Q: What does DFT (PBE) give for Zn2MoWO8 (#82)?
A: The conduction-band effective mass is 1.11 m_0.

Task: estimate the DFT (PBE) result for cubic double perovskite Ba2BiTaO6 (+2% [111] uniaxial strain).
Answer: conduction-band effective mass 0.58 m_0

Q: What does DFT (PBEsol) give for Cd2ZnTe3 (#119) (-3% axial strain along [001] at fixed cross-section)?
A: The conduction-band effective mass is 0.07 m_0.

Task: estimate the DFT (PBE) result for tetragonal zirconium(IV) oxide (ε_biax = -1.2% in the (110) plane).
Answer: conduction-band effective mass 0.79 m_0

Task: estimate the DFT-LDA result for In2Al2S3Se (#6) (ε_biax = +0.75% in the (010) plane).
Answer: conduction-band effective mass 0.35 m_0

Q: What does revTPSS give for wurtzite-stannite MgCu2SiSe4 (-4.5% axial strain along [100] at fixed cross-section)?
A: The conduction-band effective mass is 0.15 m_0.

Q: What does DFT (PBEsol) give for Pb2TiZrO6 (#123)?
A: The conduction-band effective mass is 0.26 m_0.

Task: estimate the GFN1-xTB (tight binding) result for 10H-SiC (P3m1).
Answer: conduction-band effective mass 0.60 m_0
In experiments on SiC (α, P63mc), the electron mass is 0.6 m_e (averaged effective mass).

Task: estimate the GLLB-SC result for SnGe2Si3N8 (#6) ((001) plane strained biaxially by +3.6%, remaining dimensions unchanged).
Answer: conduction-band effective mass 0.31 m_0

Q: What does r2SCAN+rVV10 give for orthorhombic MgGeN2 (Pna21) (-1% biaxial strain in the (001) plane)?
A: The conduction-band effective mass is 0.27 m_0.

Task: estimate the DFT (PBEsol) result for Rb2MgZnF6 (#123).
Answer: conduction-band effective mass 0.52 m_0

Q: What does DFT-LDA give for Zn3InGaO6 (R3m) (+3.6% biaxial strain in the (0001) plane)?
A: The conduction-band effective mass is 0.19 m_0.
Experiment gives unstrained Zn3InGaO6 (R-3m) an electron mass of 0.2 m_e (Seebeck coefficient against carrier density).

Q: What does DFT-LDA give for Pb3HfTi2O9 (#65)?
A: The conduction-band effective mass is 0.69 m_0.

Task: estimate the DFT (PBEsol) result for LaScSi2O7 (#5) (at 16 GPa) (remark: doubtful).
Answer: conduction-band effective mass 0.83 m_0

Q: What does SCAN give for W4S5Se3 (#6) (ε_biax = +3% in the (001) plane)?
A: The conduction-band effective mass is 0.39 m_0.

Task: estimate the rSCAN result for Sr2MgGe2O7 (P-421m) (+1% uniaxial strain along [001]).
Answer: conduction-band effective mass 0.42 m_0